Simulation summary

Compound	Space group	expt.	Functional	Result
CsCuZrS3	Cmcm	band gap = 1.42 eV (diffuse reflectance)	B3LYP	calculated bandgap 2.0 eV
rock-salt vanadium monoxide	-	volume = 8.57 Å³/atom (diffraction)	B3LYP	cell volume per atom 10 Å³ per atom